compound, space group, system, theory, remark, result, lab value
TiPN3, Amm2, -, PET-OMat-S (machine-learned potential), -, bulk modulus 177 GPa, -
ordered Sn0.5Ge0.5, P3m1, "Sb substituting for Ge (Sb_Ge) (site 1 of 3), 1 of 12 replaced", GGA-PBE, -, density of states within about 0.4 eV of the Fermi level 0.185 states/eV per atom, -
WC-type NbN(11-20) surface, -, 5.8 Å thick, DFT-LDA, -, density of states within about 0.2 eV of the Fermi level 0.621 states/eV per atom, -
IrSn2, Fm-3m, "(110) surface, 9.0 Å film", PET-OMAD-S (machine-learned potential), -, surface energy 0.99 J/m², -
SrGeTeS6(11-20) surface, P312, 12.7 Å thick, GGA-PBE, "doubtful: the cells may differ in a second way, such as a distortion that only some of them made, so their differences needn't come from the stated change", surface energy -0.63 J/m², -
Rh(111) surface, Fm-3m, 11.1 Å thick, GGA-PBE, -, work function 5.18 eV, "work function 5.46 eV (single crystal, (111) face, recommended value from a review of measurements)"
Al8NiCuMo2, P4/mmm, -, r²SCAN, -, volume 17.3 Å³ per atom, -
ordered In0.5Ga0.5Se0.5Te0.5, R3m, "ultrathin sheet, 1-layer slab", DFT-LDA, -, computed band gap 0.34 eV, -
alpha-GeTe, R3m, "neutral Te on the Ge site (Te_Ge), 32-atom supercell", HSE, doubtful, computed gap between filled and empty levels 0.000 eV, -
Mg2CaSb2, -, "(0001) slab, thickness ≈ 8 Å", GGA-PBEsol, -, electron affinity 2.59 eV, -
ordered Cd0.5Zn0.5Se0.5Te0.25S0.25, P3m1, "neutral Zn vacancy (V_Zn) (next to 3 S and 1 Se), 32-atom supercell", GGA-PBEsol, -, mean outward shift of the defect site's first shell of neighbours 0.008 Å; largest shift of a host atom 0.356 Å, -
Al5Ni, Cmmm, -, GGA-PBE, -, lattice constant a 3.892 Å; lattice constant b 11.81 Å; lattice constant c 3.913 Å; density 3.575 g/cm³; mean distance to the nearest neighbour 2.703 Å; shortest distance between two atoms 2.695 Å, -